First-principles data

compound; symmetry; system; method; remark; result; expt.
Al2GeSiO7; #8; -0.75% biaxial strain in the (001) plane; GGA-PBEsol; -; "distance from silicon to the furthest atom in its first coordination sphere 1.693 Å; (001) out-of-plane strain 0.587 %"; -
tungsten(II) oxide (WO); #221; -; r²SCAN+rVV10; -; electronic DOS in a window of about ±0.2 eV centered on the Fermi energy 0.774 states/eV per atom; -
strontium tin oxide (SrSnO3); #221; on the lattice of SrRuO3; HSEsol; -; calculated electronic band gap 4.32 eV; unstrained SrSnO3 (Pnma): band gap 4.0 eV (approximate value)
ordered Zn0.5Hg0.5Se0.5Te0.5; #25; -; GGA-PBE; -; "crystal density 6.547 g/cc; mean NN distance 2.620 Å; lattice parameter a 4.354 Å; b-axis length 4.406 Å; c-axis lattice parameter 6.247 Å; average of the 4 shortest interatomic distances from the Zn site 2.606 Å"; -
TaTiSi4; #22; -; PET-OMat-S (machine-learned potential); -; V/N 14.4 A^3/atom; -
LuVAs2Cl2; #6; -; optB88-vdW+U; -; calculated electronic band gap 0.74 eV; -
TaSTe; #216; -; GGA-PBE; -; E_f -0.65 eV/atom; -
Be3CaO4; Amm2; -; GGA-PBE; -; E_f -2.46 eV/atom; -
PbGe; #119; -; LDA (VWN); -; "electronic DOS in a window of about ±0.2 eV centered on the Fermi energy 0.506 states/eV per atom; mean magnitude of the group velocity on the Fermi surface 11.72 10⁵ m/s"; -
Cs2BaSnBr5Cl; Amm2; -; MACE-MPA-0 (machine-learned potential); -; lowest Γ-point phonon frequency excluding acoustic modes (imaginary reported as negative) -57.51 cm⁻¹; -
ordered In0.5Ga0.5P0.25As0.75; #160; -; r²SCAN; doubtful: the gap is so narrow that the bands may be crossed or inverted; calculated electronic band gap 0.11 eV; -
ScB7N8; #8; -; LDA; doubtful; effective mass of electrons 3.40 mₑ; -
beta-silver monoiodide; -; -; GGA-PBEsol; -; "C33 48.47 GPa; C44 5.48 GPa; Poisson's ratio (Hill) 0.412; longitudinal sound speed in the polycrystalline material 2.711 km s⁻¹; polycrystalline shear wave velocity 1.047 km s⁻¹; θD from the mean sound velocity 109.7 K"; "C33 35.4 GPa (β, single crystal, 298 K, constant electric field), C44 3.7 GPa (wurtzite, 298 K), Poisson's ratio 0.413 (wurtzite, 298 K, Hill average of measured single-crystal constants, ultrasonic pulse), Debye temperature 116 K (β, single crystal); AgI (phase not stated): longitudinal speed of sound 2.29 km/s (298 K), transverse speed of sound 0.88 km/s (298 K)"
Au2AgIn; #187; -; PBE+D3(BJ); -; calculated electronic band gap 0.00 eV; -
CrCoBr4; #65; at 2 GPa; GGA-PBEsol; -; V/N 21.6 A^3/atom; -
TiTaW2Mo4; #123; -; vdW-DF2; -; electronic DOS in a window of about ±0.2 eV centered on the Fermi energy 0.641 states/eV per atom; -
NaAgClBr; #160; +1% biaxial strain in the (0001) plane; PBE+D3; -; calculated direct band gap 2.549 eV; -
ordered Ga0.8Al0.2P0.4As0.6; #160; +1% biaxial strain in the (0001) plane; GFN1-xTB (tight binding); -; V/N 23.4 A^3/atom; -
Cs2TaNbO6; Pmm2; -; WC; doubtful; harmonic mean of the directional hole effective masses 1.562 mₑ; -
ordered In0.75Ga0.25Sb0.25P0.75; #160; -0.5% biaxial strain in the (0001) plane; PET-OMAD-S (machine-learned potential); without LO-TO splitting; highest optical phonon frequency at Γ 307 cm⁻¹; -
ordered Sc0.5In0.5N; #8; -2.25% uniaxial strain along [010]; BLYP; -; "strain energy 5.724 meV atom⁻¹; stress along the uniaxial loading direction (positive for tension) -6.504 GPa"; -
LuGaPAs; #25; +0.8% biaxial strain in the (010) plane; PET-OMat-S (machine-learned potential); without LO-TO splitting; highest optical phonon frequency at Γ 296 cm⁻¹; -
Al2SnWO8; #8; -; GGA-PBE; -; "lattice parameter a 12.34 Å; b-axis length 3.817 Å; c-axis lattice parameter 6.531 Å; crystal density 5.488 g/cc; mean NN distance 1.853 Å; conventional unit cell angle β 107.7 degrees"; -
ordered Mg0.5Zn0.5Sc2Se4; #216; -; MACE-MPA-0 (machine-learned potential); -; V/N 24.9 A^3/atom; -
InAl2Sb3; #44; -; r²SCAN; -; calculated direct band gap 1.267 eV; -
ZrTa3Si4; #25; -; r²SCAN; -; calculated electronic band gap 0.00 eV; -
magnesium tin nitride (MgSnN2); #156; -; PBE0; -; calculated direct band gap 1.335 eV; MgSnN2 (alloy, Fm-3m): band gap 2.3 eV
barium hypomanganate (Ba3Mn2O8); #166; +1% uniaxial strain along [0001]; GGA-PBEsol; -; V/N 15.2 A^3/atom; unstrained Ba3Mn2O8 (R-3m): volume 15.53 Å³/atom (295 K, diffraction)
GaAlO3; #161; -0.5% uniaxial strain along [1-100]; r²SCAN; -; calculated electronic band gap 4.72 eV; GaAlO3 (alloy, R-3c): band gap 6.45 eV (film, XPS energy-loss onset)
platinum monosilicide (PtSi); #198; -; PET-MAD-S 1.6 (machine-learned potential); -; V/N 14.9 A^3/atom; PtSi (Pnma): volume 14.79 Å³/atom (diffraction)
NbN; Fm-3m; on the lattice of HfN; GGA-PBE; -; "electronic DOS in a window of about ±0.2 eV centered on the Fermi energy 0.518 states/eV per atom; mean magnitude of the group velocity on the Fermi surface 7.844 10⁵ m/s; G_VRH 95.95 GPa; VRH Young's modulus 250.7 GPa; C11 430.9 GPa; C12 108.2 GPa"; "unstrained NbN (Fm-3m): shear modulus 165 GPa (Voigt average of elastic constants measured by neutron scattering), C11 608 GPa (295 K, neutron scattering), C12 134 GPa (295 K, neutron scattering); unstrained NbN (cubic, Fm-3m): Young's modulus 360 GPa (298 K)"
AuLiTe4; #13; -; GGA-PBEsol; -; V/N 27.4 A^3/atom; -